At the LDA level, a (10-10)-oriented 2H-ZnSe surface (3.5 Å film) shows an electron affinity of 3.80 eV. When ZnSe (F-43m) is measured, the electron affinity is 4.09 eV (300 K).
At the r2SCAN+rVV10 level, Ca3NP (#221) shows a Poisson's ratio (Hill average) of 0.169, a longitudinal speed of sound in a polycrystal of 7.375 km/s, a transverse speed of sound in a polycrystal of 4.654 km/s and an elastic Debye temperature of 554.9 K.
At the HSE06 level, a (100)-oriented ordered Zr0.5Ti0.5O2 surface (#119) (7.8 Å film) shows an ionization energy of 7.84 eV.
At the PBE+D3(BJ) level, a phosphorus-on-sulfur substitution (P_S) (site 1 of 3) in Ta2PdS6 (#12) (1 in 18) shows a substitution energy of 1.88 eV.
According to PBEsol, PbBiSbO3S3 (#1) (remark: doubtful: the gap is so narrow that the bands may be inverted) has a hole mass (harmonic mean over directions) of 0.949 m_e.
According to PBEsol, NbW3Ti2C6 (#12) has a density of states within about 0.4 eV of the Fermi level of 0.357 states/eV per atom.
At the PBEsol level, Ga substituting for Si (next to 4 Si) in SiGe (P-3m1) (under -1.2% of biaxial strain in the (0001) plane, 6.25% Ga) shows a lattice constant a of 3.869 Å, a lattice constant c of 13.04 Å and a change in volume per atom of 0.495 %.
According to r²SCAN, Sn2Si3Ge5 (C2) has a formation energy of 0.04 eV per atom.
According to PBE, a phosphorus-on-carbon substitution (P_C) in GeSiCSn (#160) (1 in 7) has a substitution energy of -0.99 eV.
At the HSE06@PBE level, a two-dimensional structure of PtTe2 shows an ionization energy of 4.90 eV.
According to LDA, a two-dimensional structure of ZrSnSTeSe2 has a formation energy of -0.71 eV per atom.
According to MEAM (force field), fcc Co has a volume of 11.1 Å³ per atom. In the lab, it shows a volume of 11.13 Å³/atom (diffraction).
According to MACE-MPA-0+D3(BJ) (machine-learned potential), a two-dimensional structure of Bi2SSe2 (#166) (1 layer) has a cleavage energy of 0.36 J/m².
According to PBEsol, the neutral oxygen vacancy (V_O) (site 3 of 4) in BaSrRu2O6 (#38) (30-atom cell) has a density of states within about 0.4 eV of the Fermi level of 0.598 states/eV per atom.
At the r²SCAN level, TiNbO4 (#65) shows a density of states within about 0.2 eV of the Fermi level of 0.558 states/eV per atom.
According to PBEsol, ordered Hf1.5Zr0.5Ga (#42) has a density of states within about 0.4 eV of the Fermi level of 0.929 states/eV per atom and an energy of mixing from Zr2Ga and Hf2Ga in the I4/mcm structure of 1.215 meV/atom.
According to vdW-DF-cx, a (010)-oriented ordered Hf0.5Ti0.5O2 surface (#7) (4.7 Å film) has an ionization energy of 7.88 eV.
At the PBE+D3(BJ) level, Ca2SbBr (#187) (remark: doubtful: it includes the strain energy of another functional's geometry) shows a formation energy of -1.34 eV per atom.
According to PBE+D3(BJ), a sheet of NbOBrI (C2) (1 layer) has a formation energy of -1.57 eV per atom.
At the LDA level, As substituting for Te (next to 4 Cd) in Cd3HgSe2Te2 (Pmm2) (under -1% of biaxial strain in the (001) plane ({001} on the underlying tetragonal axes), 25% As) shows a computed gap between filled and empty levels of 0.000 eV.
At the rev-vdW-DF2 level, MoSeTe (#187) shows an elastic constant C13 of 12.49 GPa, an elastic constant C33 of 49.58 GPa, an elastic constant C44 of 18.74 GPa and a Poisson's ratio (Hill average) of 0.204.
At the PET-OMat-S (machine-learned potential) level, GaBAl2As2Sb2 (#8) shows a bulk modulus of 62 GPa.
At the PET-OMat-S (machine-learned potential) level, a (101)-oriented EuFe2As2 surface (#139) (3.7 Å film) shows a surface energy of 0.93 J/m².
According to r²SCAN, a (10-11)-oriented PtCu surface (#166) (9.2 Å film) (remark: doubtful: it includes the strain energy of another functional's geometry) has a surface energy of 1.86 J/m².